Calculated properties

compound; space group; case; functional; result; measured
Au3Ag3Sb2 (gold silver antimonide); P-6m2; -; PET-OMat-S (machine-learned potential); C44 17.27 GPa; -
InGaAlAs3 (indium gallium aluminum arsenide); P3m1; -; PBE; C44 30.01 GPa; -
CuInHfTiO6; R3; -; SevenNet-l3i5 (machine-learned potential); "C44 34.30 GPa; Poisson's ratio (Voigt–Reuss–Hill average) 0.339; longitudinal sound velocity vl (polycrystalline) 5.257 km/s; isotropic aggregate VS 2.593 km/s; Debye temperature derived from elastic moduli 376.7 K"; -
SnGe11 (tin germanide); P3m1; -; GFN1-xTB (tight binding); "C44 24.67 GPa; Poisson's ratio (Voigt–Reuss–Hill average) 0.327; empirical Vickers hardness estimate 3.984 GPa; longitudinal sound velocity vl (polycrystalline) 4.489 km/s; isotropic aggregate VS 2.275 km/s; Debye temperature derived from elastic moduli 260.0 K"; -
InGaAlN3 (indium gallium aluminum nitride); P3m1; -; PET-MAD-S 1.6 (machine-learned potential); "C44 68.89 GPa; Poisson's ratio (Voigt–Reuss–Hill average) 0.292; empirical Vickers hardness estimate 12.96 GPa; longitudinal sound velocity vl (polycrystalline) 7.181 km/s; isotropic aggregate VS 3.894 km/s; Debye temperature derived from elastic moduli 558.9 K"; -
Cd2HfZrO6 (cadmium hafnium zirconium oxide); P4/mmm; -; SevenNet-0 (machine-learned potential); C44 28.80 GPa; -
Ga2Al2AsSb3; R3m; -; MACE-MPA-0 (machine-learned potential); C44 22.91 GPa; -
YNbCS; R3m; -; PET-OMat-S (machine-learned potential); "C44 92.16 GPa; Poisson's ratio (Voigt–Reuss–Hill average) 0.257; longitudinal sound velocity vl (polycrystalline) 6.480 km/s; isotropic aggregate VS 3.704 km/s; Debye temperature derived from elastic moduli 486.8 K"; -
Ni6BSn2; P-62m; -; MACE-MPA-0 (machine-learned potential); "C44 64.02 GPa; Poisson's ratio (Voigt–Reuss–Hill average) 0.379; longitudinal sound velocity vl (polycrystalline) 4.722 km/s; isotropic aggregate VS 2.087 km/s; Debye temperature derived from elastic moduli 301.6 K"; -
B1 zirconium mononitride; -; -; r²SCAN+rVV10; "C44 124.3 GPa; Poisson's ratio (Voigt–Reuss–Hill average) 0.254; longitudinal sound velocity vl (polycrystalline) 8.128 km/s; isotropic aggregate VS 4.670 km/s; Debye temperature derived from elastic moduli 674.4 K"; C44 = 138 GPa (295 K, neutron scattering), Poisson's ratio = 0.22 (sound velocity), Debye temperature = 515 K (B1, calorimetric, computed per mole of metal atoms, not per mole of all atoms, low-temperature specific heat)
HfNbC2 (hafnium niobium carbide); P4/mmm; -; PET-MAD-S 1.6 (machine-learned potential); C44 139.2 GPa; -
Cd2HgSeTe2; P3m1; -; Stillinger-Weber (force field); "C44 18.31 GPa; Poisson's ratio (Voigt–Reuss–Hill average) 0.307; longitudinal sound velocity vl (polycrystalline) 3.317 km/s; isotropic aggregate VS 1.752 km/s; Debye temperature derived from elastic moduli 184.1 K"; -
CdZnS2 (cadmium zinc sulfide); P3m1; lattice parameters set to CdZnSe2 values; Stillinger-Weber (force field); "C44 32.23 GPa; Poisson's ratio (Voigt–Reuss–Hill average) 0.216; longitudinal sound velocity vl (polycrystalline) 5.007 km/s; isotropic aggregate VS 3.012 km/s; Debye temperature derived from elastic moduli 338.8 K"; -
RuCoIrSi6 (ruthenium cobalt iridium silicide); I4mm; -; PET-OMat-S (machine-learned potential); C44 59.26 GPa; -
GeSi13; R3; -; PET-OMAD-S (machine-learned potential); "C44 44.76 GPa; Poisson's ratio (Voigt–Reuss–Hill average) 0.258; empirical Vickers hardness estimate 7.520 GPa; longitudinal sound velocity vl (polycrystalline) 7.709 km/s; isotropic aggregate VS 4.402 km/s; Debye temperature derived from elastic moduli 534.7 K"; -
In3P2As; I-4m2; -; MACE-MPA-0+D3(BJ) (machine-learned potential); "C44 36.39 GPa; Poisson's ratio (Voigt–Reuss–Hill average) 0.332; empirical Vickers hardness estimate 3.903 GPa; longitudinal sound velocity vl (polycrystalline) 4.544 km/s; isotropic aggregate VS 2.280 km/s; Debye temperature derived from elastic moduli 254.4 K"; -